B2 CoAl in Pm-3m, No. 221
functional: DFT-PBEsol
K_0: 195 GPa
experiment: bulk modulus = 162 GPa